Calculated properties

We ran r²SCAN+rVV10 on CsNaSe (P4/nmm, #129) and found that its calculated energy gap is 2.72 eV.
We ran G0W0 with spin-orbit coupling on Ga2AlN3 (Cmc21) and found that its calculated energy gap is 4.46 eV. Experiment gives Ga2AlN3 (alloy, P63mc) a band gap of 4.09 eV (film, photoluminescence peak).
When Sr3Ga2O6 (P2_1/c, #14) is calculated with HSE06, the calculated energy gap is 4.90 eV.
We ran DD-r²SCANH on KF (Fm-3m) and found that its calculated energy gap is 12.27 eV. As measured, it has a band gap of 10.7 eV (rocksalt).
We ran r²SCANh on HgZn3O4 (Pmn2_1, #31) and found that its calculated energy gap is 0.89 eV.
When LaFeTeO6 (P312, #149) is calculated with r²SCAN+U, the calculated energy gap is 2.71 eV.
When mercurous perrhenate (HgReO4) (P2_1/c, #14) is calculated with an optimally tuned hybrid with spin-orbit coupling, the calculated energy gap is 4.70 eV.
We ran HSE06 on La2AgSe (Cmcm, #63) and found that its calculated energy gap is 0.00 eV.
We ran HSE06 on CdIn4As4Se (Cm, #8) and found that its calculated energy gap is 0.51 eV.
When Cd3Bi4Sb2 (P-1) is calculated with r²SCAN+rVV10, the calculated energy gap is 0.00 eV.
When Cd4Te3Se (I-42m, #121) is calculated with HSE06, the calculated energy gap is 1.50 eV.
We ran DD-r²SCANH on HoVO4 (I41/amd) (remark: 4f levels left out) and found that its calculated energy gap is 5.53 eV. Experiment gives it a band gap of 3.79 eV (optical absorption).
We ran HSE06 on RbPt2S3 (R-3m, #166) and found that its calculated energy gap is 2.25 eV.
When Sr8Ta15PO48 (P1, #1) is calculated with r²SCANh, the calculated energy gap is 4.39 eV.
When Cu2CdSnTe2S2 (Fmm2, #42) is calculated with r2SCAN, the calculated energy gap is 0.00 eV.
When Dy2O2(CO3) (Cmcm) is calculated with HSE06 (remark: 4f levels left out), the calculated energy gap is 6.04 eV.
When BaSr5O6 (C2/m, #12) is calculated with HSE06, the calculated energy gap is 4.44 eV.
When Ca4HgSe5 (R3m, #160) is calculated with r²SCAN+rVV10, the calculated energy gap is 0.86 eV.
When Li2ZnF4 (P4_122, #91) is calculated with PBE0, the calculated energy gap is 8.45 eV.
When HfTa2B4 (Immm, #71) is calculated with r2SCAN, the calculated energy gap is 0.00 eV.
When Ag2Te4O11 (P-1, #2) is calculated with HSE06, the calculated energy gap is 2.90 eV.
We ran HSE06 on hexagonal GST225 (P-3m1, #164) (remark: without spin-orbit coupling) and found that its calculated energy gap is 0.31 eV. Experimentally, it has an optical gap of 0.5 eV (hexagonal).
When TaRu2 (P-3m1, #164) is calculated with r2SCAN, the calculated energy gap is 0.00 eV.
When TiO(SO4) (Pnma) is calculated with HSE06, the calculated energy gap is 3.72 eV.